TiNbO₄(100) [I-4m2] (d_slab = 5.9 Å) was studied in PBEsol, where its surface energy equals 0.81 J/m2.
Within PBE, In2Hf2O7 [C2/m] is found to have a calculated smallest direct gap of 2.693 eV.
CsCl-type ruthenium monosilicide(110) [Pm-3m] (d_slab = 8.2 Å) was studied in PBEsol, where its surface energy equals 1.97 J/m2.
Within PW91, Fe2PtNi9 [P-3m1] is found to have a net moment of 0.96 μB/atom.
A sheet of HfPtSSe3 [Cm] (2 layers) was studied in PBEsol, where its mean electron mass equals 0.40 m_e.
Within GFN1-xTB (tight binding), B6AsN5 [P31m] is found to have a bulk modulus of 312 GPa.
A neutral Li vacancy (site 1 of 2) in Li3FeF6 [P-31m] (30-atom cell) was studied in LDA, where its net spin moment of the cell equals 14 μB and its largest spin moment on one atom equals 3.794 μB.
Within PBE, chalcostibite copper antimony disulfide(100) [Pnma] (d_slab = 15.0 Å) is found to have an electron affinity of 4.82 eV. When CuSbS2 (Pnma) is measured, the electron affinity is 3.43 eV (XPS).
Within PBE, SnGe₂Si₅C₄ [Pm] is found to have an energy of formation of 0.55 eV/atom.
Within PET-MAD-S 1.6 (machine-learned potential), Ta₂NbCN₂(010) [Amm2] (d_slab = 13.8 Å) is found to have a surface energy of 3.15 J/m2.
Within PBE, η-AuSn₄(001) [Ccce] (d_slab = 13.0 Å) (remark: doubtful: it includes the strain energy of another functional's geometry) is found to have a surface energy of 0.43 J/m2.
A 2D sheet of SnPtSe₄ [C2/m] (layer count 3) was studied in PBE, where its ionization energy equals 5.25 eV.
Sb4SSe2Te3 [Cm] was studied in PET-MAD-S 1.6+D3(BJ) (machine-learned potential) (remark: without LO-TO splitting), where its top optical phonon equals 192 cm-1.
A 2D sheet of SiSSe [P3m1] (layer count 1) was studied in PBE+D3(BJ), where its mean distance to the nearest neighbour equals 2.376 Å, its height between the outermost atoms equals 2.765 Å and its lattice constant a equals 3.377 Å.
A neutral vacancy on the lithium sublattice (V_{Li}) in ferroelectric lithium tantalate (supercell size: 40 atoms, reference: pure elements) was studied in SevenNet-0 (machine-learned potential), where its defect formation energy equals 4.31 eV.
Within HSE06, silver copper sulfide [Cmcm] is found to have a calculated smallest direct gap of 1.209 eV. In the lab, AgCuS (room-temperature orthorhombic (beta), Cmc21) shows a band gap of 0.9 eV (optical diffuse reflectance).
Within PBEsol, RuNiGe₂(010) [Pmc2₁] (d_slab = 18.5 Å) is found to have a surface energy of 2.75 J/m2.
Within PBE, Al8As3PSb4 [I-4m2] is found to have an energy of formation of -0.32 eV/atom.
Within rev-vdW-DF2, a 2D sheet of Sn₂SSe [Pmc2₁] (layer count 2) is found to have a mean distance to the nearest neighbour of 2.678 Å, a height between the outermost atoms of 8.630 Å and a mean spacing of the layers of 5.720 Å.
Within LDA, Nb substituting for Zr (site 2 of 3) in HfZr2N3 [P-3m1] (8.33% Nb) is found to have a density of states within about 0.4 eV of the Fermi level of 0.317 states/eV per atom.
Within r2SCAN, lanthanum monosilicide(100) [Cmcm] (d_slab = 11.5 Å) is found to have a density of states within about 0.2 eV of the Fermi level of 0.779 states/eV per atom.
In₂AlP₂Sb [Imm2] was studied in PET-OMat-S (machine-learned potential), where its elastic Debye temperature equals 278.6 K.
A neutral O vacancy (site 3 of 4) in ScInSi2O7 [C2] (33-atom cell, from the pure elements) was studied in r2SCAN+rVV10 (remark: doubtful: it includes the strain energy of another functional's geometry), where its defect formation energy equals 5.78 eV.
Within HSE06@PBE, zinc metasilicate(100) [C2/m] (d_slab = 11.8 Å) is found to have a calculated smallest direct gap of 3.313 eV.